{"formula": "ordered Mg0.25Cd0.75S0.5Se0.5", "sg": "Amm2, No. 38", "case": "neutral Se(S) center (next to 4 Cd), 32-site supercell, all Δμ = 0 relative to the elemental phases", "xc": "PBEsol", "formation energy [eV]": 0.18}
{"formula": "ordered Y3Sc0.5Al0.5N4", "sg": "R-3m, No. 166", "case": "neutral N(i) center, 48-site supercell, all Δμ = 0 relative to the elemental phases", "xc": "TM", "remark": "doubtful: it includes the strain energy of another functional's geometry", "formation energy [eV]": 1.30}
{"formula": "Cd5S4Se", "sg": "I-4", "xc": "HSE06", "formation energy [eV per atom]": -0.78}
{"formula": "perovskite GdScO3", "xc": "PBEsol0", "calculated widest gap near the Fermi level [eV]": 6.882, "calculated gap between filled and empty levels [eV]": 6.882, "largest spin moment on one atom [μB]": 6.854}
{"formula": "V4MoPt5(101)", "sg": "P4/mmm, No. 123", "case": "slab thickness = 10.6 Å", "xc": "PBEsol", "surface energy [J/m²]": 2.97}
{"formula": "ordered Ba1.5Sr1.5GeO", "sg": "R-3m, No. 166", "xc": "PBEsol", "formation energy [eV per atom]": -1.37}
{"formula": "Ba4LiCu2AgAs4", "sg": "Cm, No. 8", "xc": "HSE06", "energy of mixing from Ba2LiCuAs2 and Ba2CuAgAs2 in the Amm2 structure [meV/atom]": -8.182}
{"formula": "VNbO4", "sg": "P2/c, No. 13", "case": "F(O) center (next to 2 Nb and 1 V), substitution level 1/16", "xc": "HSE06", "substitution energy [eV]": -0.16}
{"formula": "K2VCl3F", "sg": "Immm", "case": "(010) surface, 12.2 Å film", "xc": "HSE06", "remark": "not the ground state", "mean distance to the nearest neighbour [Å]": 2.560, "distance between the film's outermost nuclei [Å]": 10.18, "shortest distance between two atoms [Å]": 2.080}
{"formula": "ordered ScHf0.75Zr0.25N2", "sg": "R-3m, No. 166", "case": "neutral V(Hf) center, 32-atom host supercell", "xc": "HISS", "density of states within about 0.4 eV of the Fermi level [states/eV per atom]": 0.135}
{"formula": "Mg3RhAl3Si2(10-10)", "sg": "P-62m, No. 189", "case": "slab thickness = 17.4 Å", "xc": "r²SCAN+SOC", "work function [eV]": 3.96}
{"formula": "Sc2Ru12P7", "sg": "P-6, No. 174", "case": "Cl(P) center (7-fold site), substitution level 1/14", "xc": "PBEsol", "substitution energy [eV]": 3.70}
{"formula": "Sc4O5", "sg": "I4/m", "case": "(001) surface, 8.6 Å film", "xc": "LDA", "work function [eV]": 1.46}
{"formula": "Cu2Ti3O8", "sg": "C2/m", "case": "Zr substituting for Ti (site 1 of 2), 1 in 6", "xc": "r2SCAN", "remark": "not the ground state", "substitution energy [eV]": -0.28}
{"formula": "RuPd2Pt6", "sg": "Immm, No. 71", "xc": "r2SCAN", "density [g/cm³]": 18.20}
{"formula": "LaIr3Ni2", "sg": "P6/mmm, No. 191", "case": "neutral Ir(Ni) center, 36-site supercell, all Δμ = 0 relative to the elemental phases", "xc": "r2SCAN", "formation energy [eV]": 0.41}
{"formula": "NbW3Mo2C3", "sg": "P3m1, No. 156", "case": "vanadium on the niobium site, substitution level 1/4", "xc": "PBEsol+DMFT", "largest lasting moment of a d shell in the paramagnet [μB]": 0.120, "largest instantaneous moment of a d shell [μB]": 1.779}
{"formula": "Hf7C2N5", "sg": "I4/mmm, No. 139", "case": "Mo(Hf) center (site 3 of 4), 7.14% Mo substitution", "xc": "r2SCAN", "lattice constant a [Å]": 3.204, "lattice constant c [Å]": 31.97, "mean distance from the doped site to its 6 nearest neighbours [Å]": 2.293, "change in volume per atom [%]": -1.095}
{"formula": "Mg2AuSn(110)", "sg": "P4/mmm, No. 123", "case": "slab thickness = 6.9 Å", "xc": "HSE06", "calculated band gap [eV]": 0.00}
{"formula": "Co3Ga4(0001)", "sg": "R-3m, No. 166", "case": "slab thickness = 6.4 Å", "xc": "r2SCAN", "mean distance to the nearest neighbour [Å]": 2.404, "distance between the film's outermost nuclei [Å]": 4.889, "shortest distance between two atoms [Å]": 2.374}
{"formula": "Ca3BPO3", "sg": "P63/mmc, No. 194", "case": "Ni(B) center, substitution level 1/6", "xc": "HSE06", "substitution energy [eV]": 6.35}
{"formula": "AgInTe2", "sg": "I-42d, No. 122", "xc": "r2SCAN", "volume [Å³ per atom]": 34.1, "measured": "volume 33.02 Å³/atom (diffraction)"}
{"formula": "Rh5PtAl6", "sg": "C2/m, No. 12", "xc": "r2SCAN", "density of states within about 0.4 eV of the Fermi level [states/eV per atom]": 0.314}
{"formula": "MoCr4Pt", "sg": "F-43m, No. 216", "xc": "r2SCAN", "lattice constant a [Å]": 6.715}
{"formula": "L12 Pt3Sn(111)", "sg": "Pm-3m, No. 221", "case": "slab thickness = 11.6 Å", "xc": "HSE06", "remark": "doubtful: it includes the strain energy of another functional's geometry", "surface energy [J/m²]": 1.51}
{"formula": "ScNi8P2(001)", "sg": "C2/m, No. 12", "case": "slab thickness = 20.2 Å", "xc": "HSE06", "remark": "doubtful: it includes the strain energy of another functional's geometry", "surface energy [J/m²]": 1.76}
{"formula": "ZrSnS4", "sg": "C2/m, No. 12", "case": "atomically thin sheet, 2L", "xc": "rev-vdW-DF2", "ionization energy [eV]": 6.79}
{"formula": "Ru2Co5Ni3", "sg": "P3m1, No. 156", "case": "Fe(Co) center (next to 9 Co and 3 Ru), 6.67% Fe substitution", "xc": "PBEsol", "lattice constant a [Å]": 2.536, "lattice constant c [Å]": 19.99, "mean distance from the doped site to its 12 nearest neighbours [Å]": 2.506, "change in volume per atom [%]": 0.129}
{"formula": "Y4Ni3RuGa", "sg": "Cm", "xc": "r2SCAN", "mean distance from Ni to its 2 nearest neighbours [Å]": 2.441, "mean distance from Ru to its 2 nearest neighbours [Å]": 2.482}
{"formula": "rock salt ZnO", "sg": "Fm-3m, No. 225", "xc": "EV93", "calculated widest gap near the Fermi level [eV]": 1.137, "calculated gap between filled and empty levels [eV]": 1.137, "measured": "ZnO (wurtzite, P63mc): band gap 3.37 eV"}
{"formula": "RuTlF6", "sg": "R-3m, No. 166", "xc": "HSE06", "magnetic moment [μB per atom]": 0.38}
{"formula": "Zn2GaNO2(100)", "sg": "Cmc21, No. 36", "case": "slab thickness = 14.4 Å", "xc": "r²SCAN+D4", "ionization energy [eV]": 5.74}